First-principles data

monoclinic MgSnZn$_2$O$_4$ (space group Cm); HISS; calculated widest gap near the Fermi level 2.747 eV; calculated gap between filled and empty levels 2.747 eV
monoclinic ordered GaTe$_{0.5}$Se$_{0.125}$S$_{0.375}$ (space group Pm), Br dopant on a Te site (site 4 of 4), 1/8 substitution; HSE06+D3(BJ) (remark: doubtful); calculated widest gap near the Fermi level 1.016 eV
M-YTaO4 (space group C2/c), Pd substituting for Ta, 1 in 4; MS2; calculated widest gap near the Fermi level 1.470 eV; calculated gap between filled and empty levels 0.339 eV; vs experiment: undoped YTaO4 (C2/c): band gap = 5.0 eV (transmittance)
orthorhombic ordered Mg$_{0.5}$Cd$_{0.5}$S$_{0.5}$Te$_{0.5}$ (space group I2$_1$2$_1$2$_1$), neutral interstitial O, 32-atom supercell; SCAN+rVV10; calculated widest gap near the Fermi level 1.673 eV; calculated gap between filled and empty levels 1.673 eV
rhombohedral InAl$_5$As$_6$ (space group R3); TPSSh; calculated widest gap near the Fermi level 2.250 eV; calculated gap between filled and empty levels 2.250 eV
monoclinic Hg$_3$S$_2$Se (space group Cm); HSE; calculated widest gap near the Fermi level 0.239 eV; calculated gap between filled and empty levels 0.239 eV
rhombohedral Li$_7$TaO$_6$ (space group R3); HSE; calculated widest gap near the Fermi level 6.086 eV; calculated gap between filled and empty levels 6.086 eV
WMo3S6Se2 (space group Imm2); HSEsol; calculated widest gap near the Fermi level 1.104 eV; calculated gap between filled and empty levels 1.104 eV
monoclinic Sr$_2$VN$_3$ (space group C2/c), Sn dopant on a vanadium site, 1/4 substitution; r²SCAN; calculated widest gap near the Fermi level 1.802 eV; calculated gap between filled and empty levels 0.000 eV
Hf$_2$ZrS$_4$Se$_2$, neutral Zr vacancy in a sheet, 36-atom supercell; N12-SX (remark: doubtful: a hybrid seldom loses a moment, so this one has probably kept a false state from its start); calculated widest gap near the Fermi level 1.233 eV; net spin moment of the cell 0.000 μB; largest spin moment on one atom 0.241 μB
α-cristobalite germanium dioxide, Ta dopant on a Ge site, 1/8 substitution; TM; calculated widest gap near the Fermi level 3.629 eV; calculated gap between filled and empty levels 0.000 eV; vs experiment: undoped GeO2 (rutile, P42/mnm): band gap = 4.68 eV (10 K, optical absorption)
rhombohedral In$_2$GaAl$_4$As$_7$ (space group R3m); HSE; calculated widest gap near the Fermi level 1.345 eV; calculated gap between filled and empty levels 1.345 eV
cubic BaZrO3 (space group Pm-3m), Ce substituting for Zr, 1 in 7; revTPSS; calculated widest gap near the Fermi level 2.598 eV; calculated gap between filled and empty levels 2.598 eV; vs experiment: undoped BaZrO3 (cubic perovskite, Pm-3m): band gap = 5.3 eV
BaCuAsS4 (space group I-4), neutral S interstitial, 28-atom cell; GGA-PBEsol; calculated widest gap near the Fermi level 0.848 eV; calculated gap between filled and empty levels 0.848 eV
SnZnS2 (space group P63mc), O substituting for S (4-fold site), 25% O; HSE; calculated widest gap near the Fermi level 1.350 eV; calculated gap between filled and empty levels 1.350 eV
SrSc2Te4 (space group P21/m); HSE; calculated widest gap near the Fermi level 0.776 eV; calculated gap between filled and empty levels 0.776 eV